With r2SCAN meta-GGA, we obtain for Y2ZrAlN (P4/mmm) an average Bader volume per Y atom of 16.4 Å^3, an average Bader volume per Zr atom of 19.7 Å^3, an average Bader volume per Al atom of 34.5 Å^3 and an average Bader volume per N atom of 14.1 Å^3. Calculations on K2BiPuO6 (Fm-3m) with r2SCAN+U yield a net magnetic moment μ of 0.00 Bohr magnetons per atom. Calculations on La2Cu2SnSi (P-6m2) with r2SCAN meta-GGA yield a density of states at the Fermi level with spin-orbit coupling of 0.38 per eV per atom. With r2SCAN+U+rVV10, we obtain for RbNa2MnBr6 (P1) a cell volume per atom of 30.8 A^3/atom. Calculations on Y3MgAg4 (P4/mmm) with r2SCAN meta-GGA yield an unscreened plasma energy of the conduction electrons of 4.61 eV, an energy of the lowest plasmon mode of 11.32 eV, a plasmonic quality factor −ε1/ε2 at 633 nm of 0.68, a solar absorptivity of the opaque material of 36 %, a T_lum (film thickness 10 nm) of 49 % and a width of the photon-energy range with hyperbolic dispersion of 0.00 eV. With r2SCAN+U, we obtain for Li4Ni3Fe(PO4)4 (Pm) a net magnetic moment μ of 0.07 Bohr magnetons per atom. With r2SCAN meta-GGA, we obtain for Ba4GaON3 (Pbca) a Ga-site Vzz of 20.6 ×10²¹ V/m², a Ga quadrupolar asymmetry parameter ηQ of 0.19, a Ga quadrupolar coupling constant CQ (absolute value) of 85.2 MHz, a highest zero-field quadrupole resonance frequency of the Ga nuclei of 42.9 MHz, an O-site Vzz of 1.51 ×10²¹ V/m² and an O quadrupolar asymmetry parameter ηQ of 0.65. With r2SCAN with spin–orbit coupling, we obtain for C2H12N6O8S2Zn (I-42d) a valence-band spin splitting of 0.00 meV and a spin splitting of the conduction band of 0.00 meV. Calculations on Sr2IrCu3Ga4 (P-4m2) with r2SCAN meta-GGA yield a Sr 4d partial density of states at the Fermi level per eV per Sr atom of 0.45, an Ir 5d partial density of states at the Fermi level per eV per Ir atom of 0.70, a Cu 3d partial density of states at the Fermi level per eV per Cu atom of 0.13, a Ga 4s partial density of states at the Fermi level per eV per Ga atom of 0.050 and a Ga 4p partial density of states at the Fermi level per eV per Ga atom of 0.51. Calculations on LaY2Au3 (P4/mmm) with r2SCAN meta-GGA yield a position of the reflectivity dip of 410 nm and a reflectivity at the dip wavelength of 26 %. With r2SCAN meta-GGA, we obtain for La4Sn2P (C2/m) an average Bader volume per La atom of 27.6 Å^3, an average Bader volume per Sn atom of 40.7 Å^3 and an average Bader volume per P atom of 31.7 Å^3. With r2SCAN meta-GGA, we obtain for CaCoRhSi2 (I-4m2) a Co–Si nearest-neighbor distance of 2.32 Å, a Rh–Si nearest-neighbor distance of 2.32 Å and a Ca–Si nearest-neighbor distance of 3.09 Å. Calculations on C16H10N4O4PbS2 (P2/c) with r2SCAN+rVV10 yield an E_hull of 180 meV per atom, a cohesive energy of the solid of 5.30 eV per atom, a calculated density of 2.49 g/cm^3 and a formation energy with SOC of -0.254 eV per atom. With r2SCAN+rVV10, we obtain for BaPtSb (P63/mmc) a calculated E_gap with SO coupling of 0.00 eV. In experiments on BaPtSb (P-6m2), the band gap is 0 eV (a metal, no gap). With r2SCAN+rVV10, we obtain for CsRb2Bi2Cl9 (P-3m1) a Rb quadrupolar coupling constant CQ (absolute value) of 1.55 MHz, a highest zero-field quadrupole resonance frequency of the Rb nuclei of 0.773 MHz, a Bi-site Vzz of -4.70 ×10²¹ V/m², a Bi quadrupolar asymmetry parameter ηQ of 0.00, a Bi quadrupolar coupling constant CQ (absolute value) of 48.0 MHz and a highest zero-field quadrupole resonance frequency of the Bi nuclei of 8.00 MHz. Calculations on NaClF4 (I-4m2) with r2SCAN meta-GGA yield a mh* (ab plane) of 22 m_e and a hole eff. mass (c direction) of 32 m_e. With r2SCAN meta-GGA, we obtain for Ca2IrC2 (P-3m1) a real relative permittivity (n² − k²) at 633 nm of -0.99 and an imaginary part of the relative permittivity at 633 nm of 7.6. Calculations on Ti5Nb2Mo4 (P-1) with r2SCAN meta-GGA yield a cell volume per atom of 16.5 A^3/atom. With r2SCAN+rVV10, we obtain for ZrW2O8 (C2/m) a hole effective mass at 5° from [101] of 1.6 m_e, a hole effective mass at 26° from [10−1] of 2.7 m_e and a hole eff. mass (b direction) of 3.7 m_e. Calculations on V5Mn4Rh (P4/mmm) with r2SCAN meta-GGA yield an elastic shear modulus of 80.4 GPa, a modulus of elasticity in tension of 194 GPa, a Poisson's ratio σ of 0.20, a calculated density of 7.15 g/cm^3, a bulk modulus under hydrostatic loading of 109 GPa and a universal anisotropy index A^U of 0.15. With r2SCAN meta-GGA, we obtain for VMnRuGa (P4mm) a net magnetic moment μ of 0.52 Bohr magnetons per atom. With r2SCAN+rVV10, we obtain for HgCdPCl2 (C2/m) an E_hull of 19 meV per atom, a cohesive energy of the solid of 2.49 eV per atom, a calculated density of 5.87 g/cm^3 and a formation energy with SOC of -0.844 eV per atom. Calculations on ThAu2Hg (Fm-3m) with r2SCAN meta-GGA yield an Au–Hg nearest-neighbor distance of 3.08 Å and a Th–Au nearest-neighbor distance of 3.08 Å. Calculations on Ni5Si3 (I4cm) with r2SCAN meta-GGA yield a Ni–Si nearest-neighbor distance of 2.28 Å. With r2SCAN meta-GGA, we obtain for ZrTiCu (I4mm) an ε2 at 0.5 eV excluding the intraband (Drude) term of 66, an ε2 at 0.75 eV excluding the intraband (Drude) term of 48, an ε2 at 1 eV excluding the intraband (Drude) term of 42, an ε2 at 1.25 eV excluding the intraband (Drude) term of 36, an ε2 at 1.5 eV excluding the intraband (Drude) term of 27 and an ε2 at 2 eV excluding the intraband (Drude) term of 29. With r2SCAN meta-GGA, we obtain for SrCaCu2Si2 (P-3m1) a R at λ = 450 nm of 63 %, a R at λ = 550 nm of 67 %, a R at λ = 633 nm of 63 % and a R at λ = 650 nm of 62 %. Calculations on C12H16MoO7P (P-1) with r2SCAN+rVV10 yield a Mo-site Vzz of -10.3 ×10²¹ V/m², a Mo quadrupolar asymmetry parameter ηQ of 0.72, a Mo quadrupolar coupling constant CQ (absolute value) of 5.50 MHz, a highest zero-field quadrupole resonance frequency of the Mo nuclei of 1.52 MHz, a P-site Vzz of -10.7 ×10²¹ V/m² and a P quadrupolar asymmetry parameter ηQ of 0.11. With r2SCAN+U, we obtain for RbLuFeO3 (Cmcm) an E_form of -2.36 eV per atom. Calculations on BaAsN (C2/m) with r2SCAN+rVV10 yield a 2p orbital population per N atom (occupied states) of 3.3 and an occupied N 2p band centre relative to EF of -7.35 eV. With r2SCAN meta-GGA, we obtain for La2Si3O9 (C2/m) a hole eff. mass (b direction) of 2.2 m_e and a mh* along a of 4.6 m_e. With r2SCAN meta-GGA, we obtain for Sc2MgAu2Zn2Al (P-4m2) a R at λ = 450 nm of 43 %, a R at λ = 550 nm of 46 %, a R at λ = 633 nm of 56 % and a R at λ = 650 nm of 58 %. Calculations on NaBi3O4Br2 (Amm2) with r2SCAN meta-GGA yield a Bi–O nearest-neighbor distance of 2.22 Å, a Na–O nearest-neighbor distance of 2.38 Å and a Na–Br nearest-neighbor distance of 3.36 Å.